Calculated properties

a (0 0 1)-oriented tetragonal indium surface (I4/mmm, tetragonal) (thickness t = 6.8 Å) was studied in GGA-PBEsol (remark: doubtful: the k-mesh, or the interpolation on it, may be too coarse), where its mean density of states in a window of roughly ±0.2 eV centred on E_F equals 0.425 states/eV per atom.
Within SevenNet-l3i5 (machine-learned potential), B27 titanium monosilicide is found to have a formation enthalpy of -0.80 eV/atom. When it is measured, the formation enthalpy is -143 kJ/mol (mass spectrometry).
Within r²SCAN, the point defect Ge_Sb in monoclinic LiSbSe2 (P2_1/m, monoclinic) (25% Ge doping) (remark: doubtful: the moment doesn't fit the electron count, so bands are partly filled on this k-mesh) is found to have a total magnetic moment per cell of 0.531 μ_B and a maximum atom-resolved spin moment of 0.064 μ_B.
orthorhombic silicon dioxide (Pna2_1, orthorhombic) was studied in Tersoff (force field), where its volume per atom equals 15.7 Å³/atom. In experiments on SiO2 (P3221), the volume is 12.54 Å³/atom (diffraction).
A two-dimensional (2D) nanosheet of trigonal HfSeTe (P3m1, trigonal) (2-layer) was studied in rev-vdW-DF2, where its vacuum work function equals 5.01 eV.
Within EAM (force field), a neutral Nb vacancy in Nb (Im-3m) (32-atom cell, from the pure elements) is found to have an E_f of 3.16 eV. Measurements on Nb (bcc, Im-3m) find a vacancy formation energy of 2.65 eV.
The (0 1 0) facet of orthorhombic VWSi4 (vanadium tungsten silicide) (Cmmm, orthorhombic) (thickness t = 3.9 Å) was studied in LDA (VWN) (remark: doubtful: it includes the strain energy of another functional's geometry), where its surface energy per unit area equals 2.59 J m-2.
monoclinic MnCu5 intermetallic (P2/m, monoclinic) was studied in GGA-PBE, where its length of lattice vector a equals 4.487 angstrom, its cell length b equals 2.612 angstrom, its c-axis lattice parameter equals 6.358 angstrom, its mass per unit volume equals 8.304 g/cm³, its average nearest-neighbor distance ⟨d_NN⟩ equals 2.580 angstrom and its conventional-cell β equals 90.44 °.
rhombohedral ordered LiTa0.5Nb0.5O3 (R3, rhombohedral) was studied in GGA-PBE, where its Debye temperature from elastic constants equals 515.6 K.
The (1 0 0) facet of tetragonal CaPd2As2 (calcium palladium arsenide) (I4/mmm, tetragonal) (thickness t = 6.4 Å) was studied in r²SCAN, where its vacuum work function equals 4.11 eV.
orthorhombic CdNa2SiO4 (Pmm2, orthorhombic) was studied in GGA-PBEsol, where its volume per atom equals 10.9 Å³/atom.
A two-dimensional (2D) nanosheet of monoclinic ordered In0.25Ga0.75Se0.5S0.5 (Pm, monoclinic) (1L) was studied in PBE+D3(BJ), where its formation enthalpy equals -0.56 eV/atom.
Within GGA-PBE, the (1 1 0) facet of cubic TaWMo2 intermetallic (Fm-3m, cubic) (thickness t = 4.5 Å) is found to have a vacuum work function of 4.64 eV.
The point defect Co_Fe in bcc iron (Im-3m, cubic) (on 1 of 32 sublattice sites) was studied in LDA (remark: doubtful), where its mean density of states in a window of roughly ±0.4 eV centred on E_F equals 0.983 states/eV per atom and its total magnetic moment per cell equals 66.61 μ_B.
cubic VCoSi (vanadium cobalt silicide) (F-43m, cubic) was studied in PET-OMat-S (machine-learned potential), where its minimum optical phonon frequency ω_min at the Γ point (imaginary modes negative) equals 296.1 1/cm.
The (11-20) surface of δ-WN (P-6m2) (7.2 Å film) was studied in GGA-PBE, where its surface energy per unit area equals 1.79 J m-2.
Within GGA-PBEsol, the (0001) surface of trigonal Te (P3221) (7.9 Å film) is found to have a surface energy per unit area of 0.74 J m-2.
Within GGA-PBE, the (1 1 0) facet of tetragonal CoAuZn2 intermetallic (P4/mmm, tetragonal) (thickness t = 4.4 Å) is found to have a maximum atom-resolved spin moment of 1.500 μ_B.
Zr3TiPd4Sn4 (P-43m) was studied in MACE-MPA-0 (machine-learned potential), where its v_t (polycrystal) equals 2.369 km/s and its Debye temperature from elastic constants equals 285.1 K.
Within GGA-PBE, a two-dimensional (2D) nanosheet of molybdenum ditelluride is found to have a CBM depth below vacuum of 3.79 eV.
Within MACE-MPA-0+D3(BJ) (machine-learned potential), rhombohedral GaTlSeTe (R3m, rhombohedral) is found to have a volume per atom of 29.9 Å³/atom.
Within GGA-PBEsol, the (0 0 1) facet of monoclinic MnFe2Ni3 intermetallic (P2/m, monoclinic) (thickness t = 12.2 Å) is found to have a surface energy per unit area of 2.53 J m-2.
monoclinic ordered Sn0.5Ge0.5Te (C2/m, monoclinic) was studied in GGA-PBEsol, where its formation enthalpy equals -0.18 eV/atom.
LaSn2Pb (P4/mmm) was studied in GGA-PBE, where its volume per atom equals 28.9 Å³/atom.